We ran r2SCAN+D4 on cubic Laves phase LaRh₂ and found that its formation energy is -0.7 eV per atom.
We ran PBE+D3 on Fe₂MnGa (Fm-3m, #225) and found that its volume per atom is 11 Å³ per atom.
When K₂CuGa₃Se₆ (C2/c, #15) is calculated with PBE, the volume per atom is 27 Å³ per atom. When K2CuGa3Se6 (C2/c) is measured, the volume is 26.18 Å³/atom (293 K, diffraction).
We ran r2SCAN0 on β-Ag₂MoO₄ and found that its a-axis lattice constant is 9.300 Å. Experiment gives it a = 9.28 Å (H1_1 (spinel type), diffraction).